Computed values

- SrVO$_{3}$F (P-62c): r²SCAN+rVV10 average volume per atom 14.1 Å3/atom
- S (R-3m): rev-vdW-DF2 magnetic moment per atom 0.00 μB per atom
- Al$_{3}$NTe$_{3}$ (P-3m1): r²SCAN+rVV10 formation energy per atom -0.54 eV per atom
- MgSiO3 (C2/m): DFT (r2SCAN) average volume per atom 10.0 Å3/atom [measured: MgSiO3 (Pbca): volume 10.42 Å³/atom (diffraction)]
- CaMnAl$_{2}$O$_{6}$ (P2$_{1}$/c): r²SCAN+U+rVV10 (remark: the magnetic order is undecided) magnetic moment per atom 0.00 μB per atom
- Sr$_{2}$Bi$_{2}$O$_{7}$ (Imma): r²SCAN+rVV10 formation energy per atom -1.94 eV per atom
- AgNiPS$_{4}$ (P1): r²SCAN+rVV10 mass density 4.09 g/cc, signed distance to the hull of all other phases (positive above) 44 meV/atom, E$_{coh}$ 3.74 eV per atom, N(E$_{F}$) 0.13 per eV per atom
- Ti5Co2NiC5 (Pmma): DFT-PBEsol bulk elastic modulus 235 GPa
- CSe$_{2}$ (C2/m), treated as non-magnetic: r²SCAN+rVV10 average volume per atom 21.7 Å3/atom
- Co$_{3}$Ni$_{3}$C (P-31m): DFT (r2SCAN) formation energy per atom 0.17 eV per atom
- cotunnite-type TiO$_{2}$ (Pnma): hybrid DFT (HSE06) theoretical VBM–CBM gap 3.33 eV [measured: TiO2 (anatase, I41/amd): band gap 3.2 eV (bulk value)]
- elpasolite Cs2NaBiBr6: HSEsol average volume per atom 36.8 Å3/atom
- Al2SiO5 (C2/m): hybrid DFT (HSE06) theoretical E$_{g}$^dir 7.30 eV [measured: Al2SiO5 (Pnma): band gap 9.1 eV (single crystal, XPS valence edge plus core-level electron energy loss onset)]
- Ta$_{3}$O$_{4}$N (C2/m): DFT (r2SCAN) formation energy per atom -2.18 eV per atom
- Sc(C$_{2}$N$_{3}$)(CN$_{2}$) (Pmma): r²SCAN+rVV10 formation energy per atom -0.35 eV per atom
- Mn6Ga2Ge (C2/m): DFT (r2SCAN) average volume per atom 14.0 Å3/atom
- Sr$_{3}$VSb$_{3}$ (Cmce): hybrid DFT (HSE06) average volume per atom 34.8 Å3/atom
- BaLaFeMoO$_{6}$ (P-42c): r²SCAN+U formation energy per atom -2.68 eV per atom
- KCoO2 (I-42d): r²SCAN+U bulk elastic modulus 62 GPa
- Cu$_{2}$ZrGeO$_{6}$ (C2/m): DFT (r2SCAN) magnetic moment per atom 0.00 μB per atom
- Co5Si3 (Cmmm): DFT (r2SCAN) formation energy per atom -0.34 eV per atom
- ScZrF$_{7}$ (Cmcm): r²SCAN+rVV10 average volume per atom 15.5 Å3/atom
- Co8GeS8 (Fm-3m): DFT (r2SCAN) average volume per atom 15.6 Å3/atom
- InGeTe$_{3}$ (P-31m), start: r²SCAN: GW (G0W0 from r²SCAN) theoretical VBM–CBM gap 1.15 eV